DFT results

| Crystal | Space group | System | Method | Remark | Result | experiment |
|---|---|---|---|---|---|---|
| brookite TiO2 | Pbca | (010) surface, 4.6 Å film | BLYP | - | E_vac − E_VBM 7.8 eV | TiO2 (phase not stated): ionisation energy = 7.3 eV |
| Hf2TiO6 | P42/mnm | (001) surface, 18.7 Å film | LDA | - | E_vac − E_VBM 5.1 eV | - |
| monoclinic InGaAl2O6 | C2/c, no. 15 | (001)-oriented surface, 7.8 Å thin film | HSE | - | electron affinity (EA) 4.7 eV | - |
| rhombohedral Pd2AuSi4 | R-3m, no. 166 | Ge substitutional on Si (Ge_Si) (7-fold site), substitution level 1/28 | HSE | - | energy of substitution 0.2 eV | - |
| tetragonal ZrV2B2 | I4/mmm, no. 139 | - | LDA | - | density of states within about 0.2 eV of the Fermi energy 0.510 states/eV per atom | - |
| Ti2Nb3CN4 | P-6m2 | - | v2-sregTM | - | density of states within about 0.4 eV of the Fermi energy 0.483 states/eV per atom | - |
| Pb3SnSe4 | C2/m | (010) surface, 6.4 Å film | r²SCAN | - | mean nearest-neighbor separation 2.840 angstrom; extent of the slab's atomic coordinates along the surface normal 4.221 angstrom; shortest interatomic distance d_min 2.689 angstrom | - |
| orthorhombic La2Pt4PdGa3 | C222, no. 21 | - | HSE | - | density of states within about 0.4 eV of the Fermi energy 0.371 states/eV per atom | - |
| cubic perovskite SrSiO3 | - | Hf substitutional on Sr (Hf_Sr), substitution level 1/8 | HSE12s | doubtful: the moment doesn't fit the electron count, so bands are partly filled on this k-mesh | computed maximum bandgap in the neighbourhood of the Fermi energy 3.353 eV; computed ε(lowest unoccupied) − ε(highest occupied) 0.000 eV; total magnetization of the cell 1 μ_B; largest single-site spin moment (m_max) 0.085 μ_B | - |
| orthorhombic Ba3O | Cmme, no. 67 | (110)-oriented surface, 6.0 Å thin film | TM | - | density of states within about 0.2 eV of the Fermi energy 1.383 states/eV per atom | - |
| orthorhombic Cr2AlB2 | Cmmm, no. 65 | (100)-oriented surface, 8.7 Å thin film | GGA-PBEsol | - | density of states within about 0.2 eV of the Fermi energy 0.508 states/eV per atom; spin polarization ratio near the Fermi energy 40.78 %; largest single-site spin moment (m_max) 1.816 μ_B | - |
| tetragonal Zn3WN4 | I-42m, no. 121 | - | HSE | - | computed maximum bandgap in the neighbourhood of the Fermi energy 3.341 eV; computed ε(lowest unoccupied) − ε(highest occupied) 3.341 eV | Zn3WN4 (Pmn21): band gap = 4.0 eV (powder, diffuse reflectance) |
| monoclinic In10N2AsP5Sb2 | Pm, no. 6 | - | PET-OMAD-S (machine-learned potential) | - | G_VRH 23.12 GPa; Young's modulus (Voigt–Reuss–Hill average) 61.68 GPa; ω_max(Γ) of the simulation cell 496.5 cm-1; E_mix (ref. In5NAs3Sb and In5NP3Sb, both R3m) 1.590 meV atom⁻¹; Poisson's ratio (Voigt–Reuss–Hill average) 0.334; H_V (empirical estimate) 3.491 GPa | - |
| IrPt2CuAl8 | C222 | neutral Pt vacancy (next to 8 Al and 2 Ir), 36-atom cell, from the pure elements | r²SCAN | - | defect formation enthalpy ΔH_f 2.0 eV | - |
| tetragonal MnPdNiAu | I-4m2, no. 119 | Ag substitutional on Ni (Ag_Ni), substitution level 1/8 | AM05 | doubtful | total magnetization of the cell 0.501 μ_B | - |
| tetragonal SnGe4SiN8 | I-4, no. 82 | neutral Si on the Ge site (Si_Ge), 28 atoms/cell | HSE | - | computed maximum bandgap in the neighbourhood of the Fermi energy 3.238 eV; computed ε(lowest unoccupied) − ε(highest occupied) 3.238 eV | - |